crystal; space group; case; method; computed band gap [eV]; lab value
CsNbCl6; R-3; -; hybrid DFT (HSE06); 3.47; -
Hf2V3Pt; R-3m; +1.5% uniaxial strain along [0001], other dimensions held; hybrid DFT (HSE06); 0.00; -
Ga4BSb5; I-4; -; hybrid DFT (HSE06); 1.09; -
CdHg5S2Se4; P1; -1% equibiaxial strain in (001); hybrid DFT (HSE06); 0.25; -
SrGa2O4; P21; same cell size and shape as SrAl2O4; hybrid DFT (HSE06); 4.97; unstrained SrGa2O4 (phase not stated): optical gap 4.7 eV (optical absorption)
ilmenite-type CaSnO3; -; -2% axial strain in the [11-20] direction; DFT-PBEsol; 3.11; unstrained CaSnO3 (R-3): band gap 4.4 eV (powder, optical absorption)
BaSrC2O6; P21/m; -; HLE17; 5.85; -
Zn2HgO3; C2/m; -; DFT (LDA); 0.52; -
Pt6MgAl; Fm-3m; -; HISS; 0.00; -
TiO2(B); C2/m; +1.5% uniaxial strain along [001], other dimensions held; DFT (LDA); 2.67; TiO2 (TiO2 (B), C2/m): band gap 3.0 eV (n-type)
Ag2SOH2; Pmn21; -; rev-vdW-DF2; 0.87; -
Sc2SeS; R-3m; -; hybrid DFT (HSE06); 0.00; -